Calculated properties

- NiAgAl (I4mm): BLYP volume per atom 15.2 Å3/atom
- B2 NiGa: PBEsol crystallographic density Dx 8.991 g cm⁻³, nearest-neighbor distance averaged over all atoms 2.488 angstrom, length of lattice vector a 2.873 angstrom, mean bond length between the Ni site and its 8 nearest neighbours 2.488 angstrom; vs measured: a = 2.87 Å (B2)
- ZrIn (P4/nmm), constrained to the ZrAg lattice: PW91+SOC calculated energy band gap 0.00 eV
- BaSrMo2O8 (I-4): PBEsol optical anisotropy Δn (ne − no) 0.001
- SrAlSi (P-6m2): PBE+D3(BJ) density of states within about 0.2 eV of the Fermi energy 0.410 states/eV per atom, average band velocity magnitude at EF 5.777 10⁵ m/s
- BN (F-43m): PET-OMat-S+D3(BJ) (machine-learned potential) volume per atom 5.9 Å3/atom; vs measured: volume = 5.91 Å³/atom (diffraction)
- D022 titanium trialuminide: PBEsol (remark: without LO-TO splitting) maximum zone-center phonon frequency (no LO-TO splitting) 349 cm^-1
- ZnO (F-43m): PBEsol average lattice thermal conductivity at 300 K 52.20 W/m-K, mean κ_lat of the monoisotopic crystal at T = 300 K 58.63 W/m-K; vs measured: ZnO (wurtzite, P63mc): thermal conductivity = 60 W/(m K) (300 K)
- rock-salt SrSe (Fm-3m): LDA bulk modulus K 50 GPa; vs measured: bulk modulus = 43 GPa (NaCl type, mean cation polyhedral modulus, equals crystal's by symmetry)
- LaPdPb2 (P4/mmm): LDA formation energy from the elements -0.45 eV atom⁻¹
- GaAlN2 (P3m1), +3% biaxial strain in the (0001) plane: rSCAN volume per atom 11.5 Å3/atom
- CaMg2As2 (P-3m1), P = 4 GPa: PBEsol lowest Γ-point phonon frequency excluding acoustic modes (imaginary reported as negative) 119.5 cm^-1, mean clamped-ion dielectric constant 9.144, average lattice thermal conductivity at 300 K 8.361 W/m-K, lattice contribution to the thermal conductivity normal to the c axis at 300 K 8.420 W/m-K, lattice thermal conductivity in the c direction at 300 K 8.242 W/m-K, mean κ_lat of the monoisotopic crystal at T = 300 K 8.457 W/m-K
- wurtzite boron phosphide, P = 16 GPa: PBE calculated lowest direct band-gap energy E_dir 2.780 eV; vs measured: BP (F-43m): smallest direct gap = 4.25 eV (film, photo- and electroreflectance)
- calcium carbide (I4/mmm), (100) plane strained biaxially by +2.4%: HSE06@PBE calculated energy band gap 2.49 eV
- PbF2 (Fm-3m): PBEsol G_VRH 24.18 GPa, E_VRH 65.63 GPa, elastic stiffness c11 112.8 GPa, elastic stiffness c12 58.46 GPa, elastic stiffness c44 22.37 GPa; vs measured: shear modulus = 22.97 GPa (fluorite, 300 K, Hill average of single-crystal elastic constants, ultrasonic pulse), Young's modulus = 60.6 GPa (β), C11 = 88.8 GPa (fluorite, single crystal), C12 = 46 GPa (cubic), C44 = 24.54 GPa (fluorite, single crystal)
- ZrWAl6 (P4/mmm): PBEsol lowest Γ-point phonon frequency excluding acoustic modes (imaginary reported as negative) 121.1 cm^-1, ρph(300 K) in the ab plane 44.07 uOhm cm, ρph(300 K) along c 92.49 uOhm cm, EPC constant λ 0.538, electron mean free path λ (300 K) 6.643 nm